{"formula": "PdSbSe", "sg": "P213", "expt.": "a = 6.324 Å (diffraction), density = 8.09 g/cm³ (milotaite, calculated from X-ray cell)", "xc": "r2SCAN", "a-axis lattice constant [Å]": 6.389, "crystal density [g cm⁻³]": 7.824, "average nearest-neighbour interatomic distance [Å]": 2.652}